1. FeNi<sub>2</sub>Sn<sub>7</sub> (space group Fmm2, #42): DFT-PBE net magnetic moment 0.1 μB per atom
2. TaCu (space group C2/m, #12): MACE-MPA-0 (machine-learned potential) formation energy 0.2 eV per atom
3. rock-salt MgS (space group Fm-3m, #225): r2SCAN0 theoretical smallest direct gap 5.997 eV
4. Li4CaSe2I2 (space group P4/mmm), on the lattice of Li4SrSe2I2: PBE+D3 theoretical band gap 2.5 eV
5. fluorite-type MgF<sub>2</sub>, under uniaxial strain of -3% in the [110] direction, other dimensions fixed: GW (G0W0@PBE) theoretical smallest direct gap 10.90 eV [expt.: unstrained MgF2 (P42/mnm): band gap = 12.4 eV (reflectance)]
6. PbNaO<sub>2</sub> (space group P4/mmm, #123): DFT-PBE formation energy -1.1 eV per atom
7. Cd<sub>2</sub>ZnTe<sub>3</sub> (space group I-4m2, #119): PET-MAD-S 1.6 (machine-learned potential) formation energy -0.6 eV per atom
8. KCuH<sub>2</sub>Te<sub>2</sub> (space group Pm, #6), lattice parameters set to KNaH<sub>2</sub>Te<sub>2</sub> values: DFT-PBE hole mass (harmonic mean over directions) 0.772 m_e
9. 1T-NbSe<sub>2</sub>: optB88-vdW volume 22 Å³ per atom [expt.: NbSe2 (P-6m2): volume = 21.56 Å³/atom (diffraction)]
10. TiVO<sub>4</sub> (space group Cmmm, #65), +1.5% equibiaxial strain in (100), other strain components zero: PET-OMat-S (machine-learned potential) energy relative to the unstrained cell 8.303 meV/atom, mean in-plane stress, positive in tension 8.145 GPa
11. ZnAl<sub>2</sub>O<sub>4</sub> spinel, -1.6% strain applied along the [001] axis: MACE-MPA-0 (machine-learned potential) volume 10 Å³ per atom [expt.: unstrained ZnAl2O4 (Fd-3m): volume = 9.44 Å³/atom (diffraction)]
12. SnTe, two-dimensional crystal: DFT-HSE06 electron affinity 3.2 eV
13. InAl<sub>2</sub>BSb<sub>4</sub> (space group P3m1, #156): DFT-PBE volume 29 Å³ per atom
14. GeCO<sub>4</sub> (space group Cc, #9): PW91 formation energy -1.1 eV per atom
15. Ir2NiGe2Si (space group P3m1): DFT-PBEsol density of states within about 0.2 eV of the Fermi level 0.547 states/eV per atom
16. Ni<sub>4</sub>AuCuSn<sub>2</sub> (space group R-3m, #166), +4.5% equibiaxial strain in (0001), other strain components zero: PET-OMat-S (machine-learned potential) energy relative to the unstrained cell 52.46 meV/atom, mean in-plane stress, positive in tension 11.69 GPa
17. Ta<sub>2</sub>SiGe (space group Immm, #71): DFT-PBE formation energy -0.1 eV per atom
18. Mg<sub>3</sub>ZnO<sub>4</sub> (space group P4/mmm, #123): DFT-PBEsol lowest optical phonon at the zone centre (negative if imaginary) 146.2 cm⁻¹, mean electronic relative permittivity 3.662, long-wavelength refractive index (mean over directions) 1.914, birefringence (extraordinary less ordinary index) -0.026
19. HfZrGe2O8 (space group I-4), -4.5% biaxial strain in the (001) plane, other dimensions held: HSE06@PBE theoretical band gap 6.5 eV
20. MnGeO<sub>3</sub> (space group R3c, #161): rigid-ion Morse (force field) (remark: doubtful) volume 10 Å³ per atom [expt.: MnGeO3 (Pbca): volume = 12.20 Å³/atom (diffraction)]
21. Ba<sub>2</sub>ZrNbO<sub>6</sub> (space group P4/mmm, #123): MACE-MPA-0 (machine-learned potential) bulk modulus 149 GPa
22. GaAlNAs (space group P3m1): DFT-PBEsol lattice constant a 3.520 Å, lattice constant c 5.985 Å, density 4.799 g/cm³, mean distance to the nearest neighbour 2.084 Å, shortest distance from Ga to its first shell of neighbours 1.969 Å, longest distance from Ga to its first shell of neighbours 1.969 Å
23. W5Si3 (space group I4/mcm), -1% uniaxial strain along [001]: DFT (LDA) density of states within about 0.4 eV of the Fermi level 0.531 states/eV per atom, energy relative to the unstrained cell 1.359 meV/atom, uniaxial stress, positive in tension -3.616 GPa
24. LiBiO3 (space group R-3): SevenNet-l3i5 (machine-learned potential) (remark: without LO-TO splitting) highest zone-center phonon frequency 578 cm⁻¹
25. Ni (space group P6<sub>3</sub>/mmc, #194), FM state: DFT-PBEsol lattice constant a 2.447 Å, lattice constant c 8.015 Å, density 9.377 g/cm³, mean distance to the nearest neighbour 2.447 Å [expt.: Ni (Fm-3m): density = 8906 kg/m³, or 8.906 g/cm³ (293 K)]
26. CdZn<sub>3</sub>S<sub>4</sub> (space group Pm, #6): DFT-PBEsol theoretical smallest direct gap 1.681 eV [expt.: Cd0.25Zn0.75S (alloy, P63mc): band gap = 3.2 eV (film, optical absorption)]
27. Cd2Zn2S3Se (space group Pm): PET-OMAD-S+D3(BJ) (machine-learned potential) shear modulus (Hill average) 21.54 GPa, Young's modulus (Hill average) 58.39 GPa
28. Sn<sub>4</sub>S<sub>2</sub>TeSe (space group Pm, #6), lattice parameters set to Ge<sub>4</sub>S<sub>2</sub>TeSe values: HSEsol theoretical band gap 0.0 eV
29. RuPtRh2Al8 (space group C2/m): PET-OMat-S (machine-learned potential) lowest optical phonon at the zone centre (negative if imaginary) 54.66 cm⁻¹
30. layered hexagonal ScN: DFT-PBEsol bulk modulus 172 GPa [expt.: ScN (Fm-3m): bulk modulus = 221 GPa (powder, synchrotron XRD in a diamond anvil cell to 53.9 GPa)]
31. GaAlP<sub>2</sub> (space group P-4m2, #115), +3% strain applied along the [100] axis: WC volume 21 Å³ per atom
32. Pb2ZnF6 (space group I4/mmm), at 5 GPa: rVV10 theoretical band gap 3.7 eV